compound  symmetry  case  theory  remark  result  experiment
Mo6AlIn  Pm-3  on the lattice of Nb6AlIn  DFT-PBEsol  -  electronic DOS in a window of about ±0.2 eV centered on the Fermi energy 0.650 states/eV per atom  -
AgWO3  Pm-3m  -  DFT-PBEsol  -  incompressibility 243 GPa  -
ordered In0.5Ga0.5AlSe3  R3, no. 146  +2.4% biaxial strain parallel to (0001)  PET-OMat-S (machine-learned potential)  -  E(ε) − E(0) 10.40 meV atom⁻¹; direction-averaged in-plane stress σ_ip (positive for tension) 2.950 GPa  -
SiO2  P6222  -  DFT (r2SCAN)  -  electron effective mass 0.52 m_0  SiO2 (amorphous): electron mass = 0.5 m_e (film, tunnelling effective mass, thermally grown thin oxide, Fowler-Nordheim tunnelling)
PbO  -  nanosheet, in-plane uniaxial ε = +3%, ⊥ shortest lattice translation  DFT-PBE  -  average nearest-neighbor distance 2.340 Å; thickness between the outermost atoms 2.380 Å; distance from oxygen to the closest atom in its first coordination shell 2.340 Å; longest O–neighbour distance in the first coordination sphere 2.376 Å; resulting in-plane strain in the transverse direction -2.939 %  -
Hf5TaC4  P-3m1, no. 164  in the Hf5VC4 lattice  DFT-PBEsol  -  average nearest-neighbor distance 2.201 Å; average Ta-site bond length (6 nearest neighbors) 2.248 Å  -
Na2SbNbO6  R-3, no. 148  -  DFT-PBEsol  without LO-TO splitting  top zone-centre optical mode 871 cm⁻¹  -
ordered AlP0.25As0.75  Cm, no. 8  -  SevenNet-l3i5 (machine-learned potential)  -  θ_D from elastic constants 370.0 K  -
GeSi3O8  C2/m  -  DFT (r2SCAN)  without LO-TO splitting  top zone-centre optical mode 931 cm⁻¹  -
Ru6Ge2Si  P-6, no. 174  +0.5% biaxial strain parallel to (0001)  DFT-PBEsol  -  cell length a 6.168 Å; lattice constant c 3.801 Å; density 10.34 g/cm3; average nearest-neighbor distance 2.414 Å; distance from ruthenium to the closest atom in its first coordination shell 2.329 Å; longest Ru–neighbour distance in the first coordination sphere 2.991 Å  -
Mg2Hg4Se3Te3  P3m1, no. 156  -  MACE-MPA-0+D3(BJ) (machine-learned potential)  -  elastic constant C44 10.85 GPa  -
PbMgSSe  P-6m2  -  rev-vdW-DF2  -  hole conductivity effective mass (directional harmonic mean) 0.566 m_0  -
Mg6S3Se2Te  Cm, no. 8  -  PET-OMAD-S (machine-learned potential)  -  volume 25.3 Å³/atom  -
ordered PtS0.5Se1.5  P3m1, no. 156  -  rev-vdW-DF2  -  volume 19.9 Å³/atom  -
ordered Hf0.5Ti0.5N  P4/mmm, no. 123  -  DFT-PBE  -  electronic DOS in a window of about ±0.4 eV centered on the Fermi energy 0.386 states/eV per atom  -
La4Ti3O12  R-3  -1.5% biaxial strain in the (0001) plane  DFT-PBEsol  -  calculated energy gap 3.08 eV  La4Ti3O12 (R-3): optical gap = 3.9 eV (at an unstated temperature, from a diffuse-reflectance Tauc plot, on a powder)